DFT results

Cu2ScAlO4 [#164]; r2SCAN+rVV10; formation energy from the elements -2.40 eV per atom
Ga2SeS [#187]; PBE+D3(BJ); a 3.681 angstrom; unit-cell parameter c 15.70 angstrom; crystallographic density Dx 4.513 g cm⁻³; mean nearest-neighbour distance 2.406 angstrom
B3AlN2As2 [#156]; PBE; V/N 11.5 Å^3/atom
Hf3Nb2Mo3N8 [Pm], +3% uniaxial strain along [100]; PBEsol; electronic density of states near the Fermi level (within about 0.4 eV) 0.398 states/eV per atom; E_strained − E_unstrained 10.32 meV/atom; uniaxial stress (tension positive) 10.55 GPa
ZrTiCo2Si4 [#6], (100) plane strained biaxially by +2%; PBEsol; largest Co–ligand distance in the first coordination shell 2.578 angstrom; strain perpendicular to the (100) plane -1.547 %
BaSrO2 [P4/mmm], at 6 GPa; PBEsol; volume strain εV -6.014 %
Ti2VTa2C5 [#166], (0001) plane strained biaxially by +3%; PBE; V/N 10.8 Å^3/atom
NaInSe2 [#166], ε_[1-100] = +2.4%, uniaxial; PBEsol; E_strained − E_unstrained 2.868 meV/atom; uniaxial stress (tension positive) 1.647 GPa
AgLiCl2 [#166], ε_[0001] = +0.5%, uniaxial; PBEsol; a 3.717 angstrom; unit-cell parameter c 18.57 angstrom; crystallographic density Dx 4.164 g cm⁻³; mean nearest-neighbour distance 2.611 angstrom; shortest Ag–neighbor distance in the first coordination shell 2.721 angstrom; largest Ag–ligand distance in the first coordination shell 2.721 angstrom
MgSnPbBr6 [P312], at 4 GPa; LDA; calculated electronic band gap 1.55 eV
Ti5Nb2N7 [#12]; PET-OMat-S (machine-learned potential); bulk modulus B 275 GPa
ilmenite-type ZnSnO3 [R-3]; SCAN; calculated minimum direct band gap 1.869 eV; vs observed: band gap = 3.7 eV (powder, optical absorption)
BaPbTi2O6 [#225]; PET-OMat-S+D3(BJ) (machine-learned potential); V/N 12.6 Å^3/atom
Hf2Se3S, sheet; PBEsol; ionisation energy 5.59 eV
Ti2N2O [Cmc21]; SevenNet-0 (machine-learned potential); VRH shear modulus G 24.05 GPa; aggregate Young's modulus Y (VRH) 60.87 GPa; Poisson's ratio (Voigt–Reuss–Hill average) 0.266; polycrystalline longitudinal sound velocity 5.174 km s⁻¹; polycrystalline transverse sound velocity 2.923 km s⁻¹; Debye temperature from elastic wave velocities 380.3 K
CdAlS2Cl [P2/m]; PBE; average electron effective mass 0.25 m_e
Sn3Ge3Si6N16 [#1], (010) plane strained biaxially by -2.25%; HSE06@PBE; calculated electronic band gap 4.17 eV
CdZnH2F2 [#65], pressurized to 10 GPa; PBE; calculated minimum direct band gap 1.032 eV
SbTe4 [#124], (001) plane strained biaxially by -2.25%; PET-OMat-S (machine-learned potential); E_strained − E_unstrained 9.956 meV/atom; average in-plane stress (tensile positive) -2.054 GPa
Ti3V3C4 [#156]; LDA; spin polarization P close to the Fermi level 14.83 %
InAlAs2 [#164], cell parameters taken from GaAlAs2; MACE-MPA-0 (machine-learned potential); lowest ω_opt(Γ) (< 0 if imaginary) 110.0 cm-1
ZnAlC [F-43m]; r2SCAN+SOC (remark: without LO-TO splitting); highest optical phonon frequency at Γ 260 cm-1
InGaSe2 [#164]; PBE+D3(BJ); mh* (harmonic average over directions) 0.139 m_e; VRH shear modulus G 16.01 GPa; aggregate Young's modulus Y (VRH) 40.38 GPa; C11 73.91 GPa; C12 22.40 GPa
SrCu2Sb2 [#129]; PET-OMAD-S (machine-learned potential); V/N 21.7 Å^3/atom